DFT results

r2SCAN meta-GGA predicts that the (001) surface of NaZr2Nb2Ge2O (space group P4/nmm) has a surface formation energy of 0.49 J/m2.
r2SCAN meta-GGA predicts that Au₂₂Cu₆K₇ (space group C2/m) has a ΔE_f of -0.19 eV per atom.
r2SCAN meta-GGA gives Ni₃Zr₃Sb₄ (space group I4̄3d) a volume of 18.8 Å3/atom. As measured, it has a volume of 18.60 Å³/atom (295 K, diffraction).
r2SCAN meta-GGA predicts that Na6O(PO4)(OH) (space group P213) has a volume of 13.9 Å3/atom.
r²SCAN+rVV10 gives the (202̄1) 2H delafossite AlAuO₂ surface (remark: may be polar) a surface formation energy of 1.48 J/m2.
r2SCAN meta-GGA gives the (022̄1) ordered Ge₀.₅Si₀.₅ surface (space group R3̄m) a surface formation energy of 1.35 J/m2.
HSE06 with spin-orbit coupling gives Bi₄GeTe₇ (space group P3̄m1) a computed energy band gap of 0.00 eV. In the lab, Bi4GeTe7 (P-3m1) shows a band gap of 0.21 eV (powder, temperature dependence of resistivity in the intrinsic region).
r2SCAN meta-GGA gives Nb₄Li₃O₈ (space group P3̄m1) a volumetric mass density of 5.66 g/cm^3, an E_hull (compound itself excluded from the hull) of 73 meV/atom, a cohesive energy of 6.10 eV per atom and a total DOS at the Fermi energy of 0.20 per eV per atom.